DFT results

| Compound | Symmetry | System | Method | Remark | Result | experiment |
|---|---|---|---|---|---|---|
| ordered ZnGe₀.₅Si₀.₅P₂ | I4̄, No. 82 | - | HSE06 | - | computed Eg^dir 2.07 eV | - |
| ordered HgTe₀.₂₅S₀.₇₅ | Pmn2₁, No. 31 | - | HSE06 | - | computed Eg^dir 0.28 eV; computed energy gap including spin-orbit interaction 0.20 eV | - |
| HgGa₄Sb₄Te | R3m, No. 160 | - | r2SCANh | - | computed Eg^dir 0.60 eV; density ρ 6.10 g cm⁻³; ΔE vs. competing phases 6 meV per atom | - |
| Ca₂Zr₃O₈ | C2/m, No. 12 | - | HSE06 | - | computed Eg^dir 5.57 eV; density ρ 4.31 g cm⁻³; ΔE vs. competing phases 40 meV per atom | - |
| CaDy₂Te₄ | P2/m, No. 10 | - | HSE06 | 4f levels left out | computed Eg^dir 1.15 eV; computed energy gap including spin-orbit interaction 0.85 eV | - |
| NaHgI₃ | C2/c, No. 15 | - | HSE06 | - | computed Eg^dir 2.52 eV | - |
| Cu₂HgGeTe₃S | Cm, No. 8 | - | HSE06 | - | computed Eg^dir 0.52 eV; density ρ 6.39 g cm⁻³; ΔE vs. competing phases 32 meV per atom | - |
| La₂MgO₂Se₂ | P4̄m2, No. 115 | - | HSE06 | - | computed Eg^dir 3.66 eV; computed energy gap including spin-orbit interaction 3.55 eV; density ρ 5.36 g cm⁻³; ΔE vs. competing phases 48 meV per atom | - |
| Lu3Ga5O12 | Ia-3d | - | HSE06 | - | computed Eg^dir 5.21 eV; computed energy gap including spin-orbit interaction 5.19 eV | optical gap 5.53 eV (295 K, absorption onset) |
| SrPrScO₄ | P2₁2₁2₁, No. 19 | - | HSE06 | 4f levels left out | computed Eg^dir 5.65 eV; computed energy gap including spin-orbit interaction 5.62 eV | - |
| chalcopyrite CuAlSe₂ | I4̄2d, No. 122 | - | HSE06 | - | computed Eg^dir 2.28 eV; computed energy gap including spin-orbit interaction 2.24 eV | band gap 2.61 eV (diffuse reflectance), band gap 2.6 eV |
| Ba₄TeSCl₄ | Pmn2₁, No. 31 | no spin | r²SCAN | - | computed Eg^dir 2.48 eV | - |
| CuPt₂S₄ | P2/m, No. 10 | - | HSE06 | - | computed Eg^dir 1.35 eV; computed energy gap including spin-orbit interaction 0.98 eV | - |
| Cu2BeGeTe4 | I-4 | - | HSE06 | - | computed Eg^dir 1.11 eV; computed energy gap including spin-orbit interaction 0.59 eV; density ρ 5.80 g cm⁻³; ΔE vs. competing phases -8 meV per atom | - |
| double perovskite Ba2YBiO6 | Fm-3m | - | HSE06 | - | computed Eg^dir 3.84 eV; computed energy gap including spin-orbit interaction 3.88 eV | - |
| ordered Hg₀.₅Zn₀.₅S | R3m, No. 160 | - | HSE06 | - | computed Eg^dir 1.42 eV | - |
| Cd₃BeS₄ | I4̄2m, No. 121 | - | HSE06 | - | computed Eg^dir 2.75 eV; computed energy gap including spin-orbit interaction 2.72 eV | - |
| NaSr₄B₃N₆ | Im3̄m, No. 229 | - | HSE06 | - | computed Eg^dir 4.00 eV | - |
| Ca3UO6 | R-3 | - | HSE06 | - | computed Eg^dir 4.16 eV | - |
| InVO4 | Cmcm | - | HSE06 | - | computed Eg^dir 4.71 eV | - |
| CsSnSe3 | P-1 | - | HSE06 | - | computed Eg^dir 2.21 eV; computed energy gap including spin-orbit interaction 2.06 eV | - |
| InRuO₄ | I4₁md, No. 109 | - | HSE06 | - | computed Eg^dir 1.83 eV; computed energy gap including spin-orbit interaction 1.83 eV | - |
| scheelite-type PrAsO₄ | - | - | HSE06 | 4f levels left out | computed Eg^dir 6.22 eV; computed energy gap including spin-orbit interaction 6.21 eV | - |
| SrSc2S4 | Pnma | - | HSE06 | - | computed Eg^dir 2.33 eV; computed energy gap including spin-orbit interaction 2.32 eV | - |
| clinopyroxene MgGeO₃ | C2/c, No. 15 | - | HSE06 | - | computed Eg^dir 4.67 eV | MgGeO3 (Pbca): optical gap 5.68 eV (polycrystal, 295 K, diffuse reflectance) |
| CdAl₄P₄Se | R3m, No. 160 | - | HSE06 | - | computed Eg^dir 3.13 eV | - |
| YNbO₄ | P2/c, No. 13 | - | HSE06 | - | computed Eg^dir 5.44 eV; density ρ 5.60 g cm⁻³; ΔE vs. competing phases -96 meV per atom | YNbO4 (C2/c): band gap 4.1 eV, density 5.52 g/cm³ |
| LaScSe3 | Pnma | - | HSE06 | - | computed Eg^dir 0.72 eV; density ρ 5.62 g cm⁻³; ΔE vs. competing phases 31 meV per atom | - |
| K₂AgP | Cmcm, No. 63 | - | HSE06 | - | computed Eg^dir 1.94 eV; computed energy gap including spin-orbit interaction 1.83 eV | - |
| Bi₃O₂F₅ | Pnma, No. 62 | - | HSE06 | - | computed Eg^dir 4.72 eV | - |
| YBi3O6 | R-3 | - | HSE06 | - | computed Eg^dir 3.62 eV | - |
| GeMoO₄ | C2/m, No. 12 | - | HSE06 | - | computed Eg^dir 1.73 eV; density ρ 6.38 g cm⁻³ | - |